Computed values

HfZrCu2 in P4mm, on the lattice of HfZrAg2
functional: vdW-DF3-opt2
computed electronic band gap: 0.00 eV

intermetallic HfRhNiCu in Pmmm, #47, under biaxial strain of -0.8% in the (001) plane
functional: r²SCAN
wavenumber of the lowest-lying optical phonon at the Brillouin zone centre (negative if imaginary): 130.1 cm^-1

TiNbIn in I4mm
functional: GGA-PBEsol
basal-plane ρλ: 9.512 10⁻¹⁶ Ω m²
ρ0λ along c: 19.91 10⁻¹⁶ Ω m²

intermetallic Ag₃Zn₅ in Cmmm, #65
functional: LDA
mean density of states in a window of roughly ±0.2 eV centred on EF: 0.261 states/eV per atom

YClIBr in C2
functional: r2SCAN+D3(BJ)
electron effective mass: 1.42 m_e

GaAlN2 in P4/nmm, +1.6% biaxial strain in the (001) plane
functional: r²SCAN
lattice parameter a: 2.968 angstrom
lattice constant c: 8.174 angstrom
D_calc: 5.754 g cm⁻³
mean nearest-neighbour (NN) spacing: 2.008 angstrom
shortest N–neighbor distance in the first coordination shell: 1.975 angstrom
maximum distance from N to its first-shell neighbors: 2.117 angstrom

Ti4NiAu in P4/mmm
functional: LDA
volume: 14.9 A^3/atom

antiperovskite Ba3SnO in Pm-3m
functional: LAK
computed electronic band gap: 0.00 eV

ZnHfN₂ (zinc hafnium nitride) in P3m1, #156
functional: r²SCAN
wavenumber of the lowest-lying optical phonon at the Brillouin zone centre (negative if imaginary): 89.25 cm^-1

Ba6MgZnO8 in R32
functional: r²SCAN
D_calc: 5.763 g cm⁻³
mean nearest-neighbour (NN) spacing: 2.317 angstrom
lattice parameter a: 7.948 angstrom
lattice constant c: 16.46 angstrom
average distance between Zn and its 3 nearest neighbours: 1.880 angstrom
average distance between Mg and its 3 nearest neighbours: 1.883 angstrom

intermetallic LiPd₂Au₉ in P-3m1, #164
functional: LDA
enthalpy of formation: -0.18 eV atom⁻¹

PdNb2S4Se2 in C2/m
functional: HISS
mean density of states in a window of roughly ±0.4 eV centred on EF: 0.103 states/eV per atom

delafossite silver indium oxide, under biaxial strain of -0.8% in the (11-20) plane
functional: r²SCAN
volume: 14.7 A^3/atom
measured: unstrained AgInO2 (R-3m): volume = 14.63 Å³/atom (diffraction)

LiO₈ (lithium oxide) in F222, #22
functional: HSEsol
volume: 9.9 A^3/atom

AuCuIn₂O₄ (gold copper indium oxide) in P-6m2, #187
functional: GGA-PBEsol
B0: 136 GPa

Ti₂BC in Amm2, #38
functional: PET-MAD-S 1.6 (machine-learned potential)
isotropic shear modulus μ (Hill approximation): 188.9 GPa
Hill-averaged Young's modulus: 436.4 GPa
polycrystalline Poisson's ratio ν (Hill average): 0.155
longitudinal acoustic velocity (polycrystalline average): 9.600 km/s
speed of sound (shear waves, polycrystal): 6.136 km/s
ΘD (elastic): 937.8 K

KNa₂As (potassium sodium arsenide) in Fm-3m, #225
functional: PBEsol+D3(BJ)
volume: 22.8 A^3/atom

SiSeS in P21
functional: LDA
remark: doubtful: it includes the strain energy of another functional's geometry
ΔH_mix relative to SiS₂ (P21/c) and SiSe₂ (P21/c): 4.483 meV atom⁻¹

CaAg₂GeSi in I4mm, #107
functional: r²SCAN
ρph(300 K) in the ab plane: 12.32 μΩ cm
phonon resistivity ρph parallel to c at T = 300 K: 7.666 μΩ cm
λ: 0.270
average distance an electron travels between collisions at 300 K: 15.50 nm

TiRuAl2 in Fm-3m, on the lattice of TiAgAl2
functional: WC
mean density of states in a window of roughly ±0.2 eV centred on EF: 1.166 states/eV per atom
mean Fermi velocity ⟨vF⟩: 2.309 10⁵ m/s
DOS spin polarization near EF: 60.85 %
maximum spin magnetic moment on a single atom: 0.424 μ_B

Ba₂AgSb (barium silver antimonide) in Fm-3m, #225
functional: GGA-PBEsol
remark: without LO-TO splitting
highest-frequency Γ mode without LO–TO splitting: 97 cm^-1

Cu₅Ge (copper germanide) in P2/m, #10
functional: r2SCAN+SOC
volume: 12.0 A^3/atom

WVSe2Te2 in P3m1
functional: HSE
mean density of states in a window of roughly ±0.2 eV centred on EF: 0.057 states/eV per atom
DOS spin polarization near EF: 97.69 %
maximum spin magnetic moment on a single atom: 1.308 μ_B

intermetallic CaAg₅ in F-43m, #216
functional: r²SCAN
D_calc: 8.057 g cm⁻³
mean nearest-neighbour (NN) spacing: 2.917 angstrom
lattice parameter a: 7.817 angstrom
average distance from the Ca site to its 16 nearest neighbors: 3.278 angstrom